Simulation summary

Task: estimate the AM05 result for Mn2CoNi (Pmmm) (+2% biaxial strain in the (001) plane).
Answer: near-Fermi-level density of states (DOS, window half-width ≈ 0.4 eV) 1.335 states/eV per atom and maximum spin magnetic moment on a single atom 2.277 Bohr magnetons

Task: estimate the PBEsol result for SnZnMgO4 (Imma) (+1.6% (001) biaxial strain).
Answer: distance from zinc to the furthest atom in its first coordination sphere 2.117 Å and perpendicular strain ε_⊥ along the (001) normal -2.300 %

Q: What does PBE give for MgCuZn4O6 (P3m1) (on the lattice of MgCdZn4O6)?
A: The maximum spin magnetic moment on a single atom is 0.350 Bohr magnetons.

Q: What does PBE give for AuAgSn2 (P3m1)?
A: The mean atomic volume is 23.9 Å3/atom.

Task: estimate the PBE result for Ni3Au2CuSn6 (P-3m1).
Answer: ρ 9.508 g/cm³, ⟨d_NN⟩ 2.630 Å, a-axis lattice constant 4.130 Å, cell length c 15.91 Å and mean distance between the nickel site and the 8 closest atoms 2.649 Å

Task: estimate the WC result for PbGe2SnTe5 (P3m1).
Answer: calculated E_g 0.00 eV

Measurements on unstrained SnZnCu2Se4 (I-42m) find a volume of 22.93 Å³/atom (diffraction).
Q: What does PBEsol give for stannite SnZnCu2Se4 (-1.6% (001) biaxial strain)?
A: The mean atomic volume is 22.5 Å3/atom.

Q: What does r2SCAN+rVV10 give for Pb2Si4CGe5 (P3m1) (at 3 GPa)?
A: The near-Fermi-level density of states (DOS, window half-width ≈ 0.4 eV) is 0.317 states/eV per atom.

Q: What does PBE give for SrPbRu2O6 (I-42m) (+0.5% biaxial strain in the (001) plane)?
A: The perpendicular strain ε_⊥ along the (001) normal is -0.447 %.

Measurements on Fe3O4 (Fd-3m) find a volume of 10.53 Å³/atom (10 K, diffraction).
Q: What does PET-OMat-S (machine-learned potential) give for Fe3O4 (I41md) (remark: doubtful)?
A: The mean atomic volume is 11.4 Å3/atom.

Task: estimate the MACE-MPA-0 (machine-learned potential) result for L12 Pb3Na.
Answer: shear modulus (VRH average) 12.13 GPa, Hill-averaged Young's modulus 32.46 GPa, c11 46.22 GPa, c12 27.04 GPa, c44 14.19 GPa and Poisson's ratio (Hill) 0.338

Q: What does r²SCAN give for ordered Sn0.5Si0.5O2 (Pc) (-2% (001) biaxial strain)?
A: The mean atomic volume is 15.2 Å3/atom.